Simulation summary

* W in Pm3̄n: TM mean atomic volume 16.1 Å^3/atom [observed: volume = 16.42 Å³/atom (diffraction)]
* C15 NbCr₂, -2.4% strain applied along the [110] axis: HSE06 mean atomic volume 13.4 Å^3/atom [observed: unstrained NbCr2 (Fd-3m): volume = 14.13 Å³/atom (diffraction)]
* Ag1 Cu1 Ge1 S2 Te1 in Cm: mBJ calculated VBM–CBM gap 0.73 eV
* Li2 S4 Si1 Zn1 in Pmn2₁: r2SCAN+D4 (remark: doubtful) orientationally averaged effective hole mass (harmonic average) 1.317 m₀
* RbRhS2 in R-3m: LDA orientationally averaged effective hole mass (harmonic average) 1.062 m₀
* Ca1 N2 Zr1 in P4/nmm: r2SCAN mass density 4.120 g/cc, average nearest-neighbor distance 2.125 angstrom, lattice parameter a 3.954 angstrom, lattice constant c 8.215 angstrom, ⟨d_NN⟩ (Zr site, 5-fold coordination) 2.121 angstrom
* O5 Sc2 Se1 Sr3 in P4/mmm: PBEsol VRH shear modulus G 40.68 GPa, VRH-averaged elastic modulus E 106.1 GPa, elastic modulus C11 177.5 GPa, elastic modulus C12 101.6 GPa, elastic modulus C13 48.44 GPa
* Al1 As1 B1 Sb1 in Pmm2, (001) plane strained biaxially by +1%: PBEsol (remark: without LO-TO splitting) highest phonon wavenumber at q = 0 (without LO–TO splitting) 550 cm-1
* Al1 Ga1 In2 Sb4 in R3m: PBEsol elastic modulus C44 21.59 GPa, ν_H 0.284, empirical-model Hv 3.564 GPa, longitudinal sound velocity v_l (polycrystalline) 3.832 km/s, aggregate shear-wave velocity V_S 2.105 km/s, elastic Debye temperature θ_D 220.7 K
* SrAlSi in Cmcm: HISS mean density of states in a window of roughly ±0.2 eV centred on E_F 0.354 states/eV per atom
* Be3 S2 Se2 Zn1 in R3m, (0001) plane strained biaxially by -1.5%: B1WC calculated VBM–CBM gap 2.49 eV
* Al1 N3 Sc2 in P3̄m1: r2SCAN formation enthalpy -1.90 eV atom⁻¹
* Cs2 O4 Te1 in I4/mmm: PBEsol0 calculated min. direct gap 4.258 eV
* Cd3 La1 Lu1 Sc1 in I4/mmm, lattice fixed to that of LaLuScAg₃: PBEsol (remark: without LO-TO splitting) highest phonon wavenumber at q = 0 (without LO–TO splitting) 207 cm-1
* Cd2 Mg3 Se6 Zn1 in P3m1: LMBJ orientationally averaged effective hole mass (harmonic average) 0.653 m₀
* Cs2 Te4 Ti1 Zn1 in I4̄2m: PBEsol calculated VBM–CBM gap 1.22 eV
* Co4 Hf1 Nb1 Si4 in Cmmm, +1.6% strain applied along the [100] axis: HSE12s mean density of states in a window of roughly ±0.2 eV centred on E_F 0.305 states/eV per atom, strain energy E_s 3.847 meV atom⁻¹, σ (uniaxial, tension positive) 5.923 GPa
* Ag2 Cu1 Pt1 in Cmmm: PET-OMat-S (machine-learned potential) formation enthalpy 0.02 eV atom⁻¹
* CuSO4 in I-4: PBEsol+SOC largest atomic spin magnetic moment 0.619 μ_B, largest orbital moment magnitude on any atom 0.122 μ_B [observed: CuSO4 (Pnma): ordered moment = 1 μB (powder, for Cu, neutron diffraction)]
* Mg1 Pb1 S1 Se1 in P1: r2SCAN+rVV10 calculated min. direct gap 2.283 eV
* Li3 Nb1 O4 in C2/m: HSE06 calculated min. direct gap 4.103 eV
* Al1 Mg3 Zr4 in P4/mmm: HSE06 (remark: without LO-TO splitting) highest phonon wavenumber at q = 0 (without LO–TO splitting) 275 cm-1
* Eu1 La1 Po2 in P4/mmm, +1.5% shear deformation between [001] and [100]: PBEsol average nearest-neighbor distance 3.269 angstrom, shortest center-to-vertex distance in the Eu coordination polyhedron 3.269 angstrom, maximum distance from Eu to its first-shell neighbors 3.271 angstrom
* stannite Cu₂ZnSnSe₄: B3PW91 mean atomic volume 23.6 Å^3/atom [observed: volume = 22.93 Å³/atom (diffraction)]
* Bi1 O2 Se1 Y1 in Cmcm: revTPSS (remark: doubtful: it includes the strain energy of another functional's geometry) formation enthalpy -2.12 eV atom⁻¹
* CdIn2SiN4 in I-42m, at 15 GPa: evGW@r2SCAN calculated VBM–CBM gap 2.15 eV
* In2 N4 Sc1 Y1 in R3m, -1% strain applied along the [0001] axis: PET-OMat-S (machine-learned potential) strain energy E_s 1.159 meV atom⁻¹, σ (uniaxial, tension positive) -2.787 GPa
* Mo1 Ni2 Ru2 in I4mm: WC mean density of states in a window of roughly ±0.2 eV centred on E_F 1.181 states/eV per atom
* Al2 Ga1 Lu1 O6 in R3m: r2SCAN+D3(BJ) low-frequency dielectric constant 14.8
* Ag3 Cu1 Ti2 in P6̄m2, (112̄0) plane strained biaxially by +0.75%: r2SCAN ε_⊥ (normal to the (112̄0) plane) -0.643 %
* Ag1 As1 Sc2 Se2 in I4̄m2, uniaxial [100] strain of +3%, laterally clamped: vdW-DF3-opt2 strain energy E_s 5.238 meV atom⁻¹, σ (uniaxial, tension positive) 2.049 GPa
* P2 Sn1 Zn1 in P4̄m2, (001) plane strained biaxially by +1.6%: SCAN strain energy E_s 3.729 meV atom⁻¹, average in-plane stress (tensile positive) 1.911 GPa